DFT results

formula  symmetry  case  theory  remark  result  observed
GaAsS4  I-4  -  r2SCAN0  -  calculated E$_g$^dir 4.203 eV  -
tetragonal RbKH$_2$Cl$_4$  I422  -  HSE  -  calculated E$_g$^dir 6.780 eV  -
rhombohedral ThOsH$_6$  R$\bar{3}$m  +3% isotropic strain within the (10$\bar{1}$0) plane  r2SCAN+rVV10  -  calculated E$_g$^dir 2.784 eV  -
trigonal LiInAs  P$\bar{3}$m1  -  HSE  -  calculated E$_g$^dir 0.493 eV; hole effective mass (harmonic mean over directions) 0.112 mₑ  -
monoclinic Li$_2$AlIrO$_4$  P2/m  -2% isotropic strain within the (100) plane  HSE  -  calculated E$_g$^dir 3.721 eV  -
rhombohedral Mg$_7$Se$_2$Te$_5$  R3m  [11$\bar{2}$0], [0001] shear strain component = +5.4%  CAM-B3LYP  doubtful: the k-mesh, or the interpolation on it, may be too coarse  calculated E$_g$^dir 7.673 eV  -
tetragonal CuGaSe$_2$  P4$_2$/m  -  DD-PBE0  -  calculated E$_g$^dir 3.607 eV  CuGaSe2 (chalcopyrite, I-42d): band gap 1.68 eV
rhombohedral Cs$_2$SnHgBr$_6$  R$\bar{3}$  +1.2% isotropic strain within the (0001) plane  GW (G0W0@HSE06)  -  calculated E$_g$^dir 2.354 eV  -
orthorhombic Mg$_2$HgZnTe$_4$  Pmm2  -0.8% isotropic strain within the (100) plane  MN15-L  -  calculated E$_g$^dir 1.513 eV  -
tetragonal AgMg$_2$GaS$_4$  I$\bar{4}$2m  -  HSE  -  calculated E$_g$^dir 3.350 eV  -
trigonal InSbSSe$_2$  P3m1  -  evGW@r2SCAN  -  calculated E$_g$^dir 0.971 eV  -
Cd₃AsClI₂  #6  -  rSCAN  -  calculated E$_g$^dir 1.112 eV  -
triclinic TlHHfF$_6$  P1  -  DD-r2SCANH  -  calculated E$_g$^dir 9.343 eV  -
rhombohedral HgCd$_3$S$_4$  R3m  lattice fixed to that of HgZn$_3$S$_4$  DFT-LDA  -  calculated E$_g$^dir 0.610 eV  -
monoclinic KAgO$_2$  C2/c  +1.5% isotropic strain within the (001) plane  DD-r2SCANH  -  calculated E$_g$^dir 4.351 eV  -
orthorhombic InAlPAs  Pmc2$_1$  lattice fixed to that of InAlPSb  HSE  -  calculated E$_g$^dir 1.077 eV  -
trigonal GaB$_2$P$_2$Sb  P3m1  at p = 5 GPa  AK13  -  calculated E$_g$^dir 0.688 eV  -
tetragonal Ga$_2$Te$_5$  I4/m  +2.4% [001] uniaxial strain  GGA-PBEsol  -  calculated E$_g$^dir 0.722 eV  Ga2Te5 (I4/m): smallest direct gap 1.36 eV (film, optical absorption corrected for scattering)
tetragonal Rb$_2$AuBr  P4/mmm  -  HSE  -  calculated E$_g$^dir 2.993 eV  -
tetragonal Na$_2$HgSe$_2$  I4/mmm  -  DFT-LDA  -  calculated E$_g$^dir 1.363 eV  -
trigonal Sn$_3$S$_4$Se$_2$  P3m1  -  HSE06+D3(BJ)  -  calculated E$_g$^dir 2.059 eV  -
FrBe2BO3F2  R32  +2% biaxial strain in the (0001) plane, other dimensions held  r²SCAN  -  calculated E$_g$^dir 6.096 eV  -
hafnon (HfSiO$_4$)  -  at p = 5 GPa  PBE0  -  calculated E$_g$^dir 8.687 eV  -
GeSi7  I-42m  +3% biaxial strain in the (001) plane, other dimensions held  r²SCAN  -  calculated E$_g$^dir 0.699 eV  -
tetragonal LiYS$_2$  I4$_1$/amd  -  optB88-vdW  -  calculated E$_g$^dir 2.021 eV  -
Ag2GaScS4  I-4  -  HSE  -  calculated E$_g$^dir 3.120 eV; hole effective mass (harmonic mean over directions) 2.217 mₑ  -
trigonal Ca$_2$MgTe$_3$  P$\bar{3}$m1  -  GW (G0W0@LDA)  -  calculated E$_g$^dir 3.281 eV  -
tetragonal AgGa$_3$P$_2$Se$_2$  P$\bar{4}$m2  -  HSE  -  calculated E$_g$^dir 1.637 eV  -
B2AsN  P-4m2  at 8 GPa  r²SCAN  doubtful: the gap is so narrow that the bands may be crossed or inverted  calculated E$_g$^dir 0.097 eV  -
triclinic Tl$_3$Ga$_3$SeS$_2$Te$_3$  P1  -  r2SCAN+D3(BJ)  -  calculated E$_g$^dir 0.979 eV  -
orthorhombic PbO  -  ε$_{biax}$ = +1% in the (100) plane, all other strains zero  HSE  -  calculated E$_g$^dir 3.295 eV  unstrained PbO (P4/nmm): smallest direct gap 2.84 eV (300 K, optical absorption)
rhombohedral MgCdZn$_2$Se$_4$  R3m  -  N12  -  calculated E$_g$^dir 1.024 eV  -